First-principles data

Calculations on tetragonal MnPbAs [No. 129] with PBE yield a total magnetic moment per atom of 0.00 μ_B/atom.
With r2SCAN, we obtain for Rb [Fddd] a calculated density of 1.46 g/cc, a decomposition energy ΔE_d (compound minus competing phases) of 61 meV/atom, an energy of cohesion of 0.69 eV atom⁻¹ and a density of states at the Fermi level of 0.89 per eV per atom. Experiment gives Rb (Im-3m) a density of 1.53 g/cm³ (at STP). Experiment gives Rb (bcc, Im-3m) a cohesive energy of 80.9 kJ/mol.
Calculations on orthorhombic RuRhSi [No. 62] with r2SCAN yield a modulus of rigidity of 100 GPa and an elastic modulus (E) of 265 GPa.
With r2SCAN, we obtain for rhombohedral BaCd(CO3)2 [No. 148] a formation energy per atom of -1.95 eV atom⁻¹.
With HSE06, we obtain for monoclinic LiPbOCl [No. 12] a formation energy per atom of -1.51 eV atom⁻¹.
Calculations on alpha-V3S with PBE yield a modulus of rigidity of 99 GPa and an elastic modulus (E) of 255 GPa.
Calculations on hexagonal MgGa2 [No. 191] with r2SCAN yield an atomic volume of 18.1 Å³/atom. Measurements on MgGa2 (P63/mmc) find a volume of 19.01 Å³/atom (diffraction).
Calculations on trigonal SrBiSbO6 [No. 149] (pH: 7) with a Pourbaix diagram (r²SCAN, with tabulated energies of ions and oxides) yield an aqueous decomposition free energy ΔG_pbx at 1.23 V and pH 7 of 0.13 eV atom⁻¹, a proportion of atoms other than O and H forming aqueous or gaseous species at 1.23 V and pH 7 of 33 % and a V(O-containing solid products)/V(parent) at pH 7, E = 1.23 V of 0.6.
Calculations on triclinic Ti2NbBr6 [No. 2] with r²SCAN+rVV10 yield a total magnetic moment per atom of 0.00 μ_B/atom.
Calculations on cubic LiCu3ZrSe4 [No. 215] with r²SCAN+rVV10 yield a total magnetic moment per atom of 0.00 μ_B/atom.
With PBE, we obtain for vacancy-ordered double perovskite Tl2HfCl6 an atomic volume of 30.2 Å³/atom.
Calculations on rhombohedral Na2TlIn3 [No. 166] with r2SCAN yield an atomic volume of 28.1 Å³/atom.
With r2SCAN, we obtain for cubic Pa4Sb3 [No. 220] a calculated density of 10.80 g/cc, a decomposition energy ΔE_d (compound minus competing phases) of 85 meV/atom, an energy of cohesion of 5.22 eV atom⁻¹ and a density of states at the Fermi level of 1.21 per eV per atom.
With r²SCAN+U, we obtain for cubic Yb2Ni2O7 [No. 227] a B_0 of 213 GPa, a modulus of rigidity of 121 GPa and an elastic modulus (E) of 305 GPa.
With HSE06, we obtain for M-type LuTaO4 [C2/c] a total magnetic moment per atom of 0.00 μ_B/atom.
With HSE06, we obtain for B3 MgTe a total magnetic moment per atom of 0.00 μ_B/atom.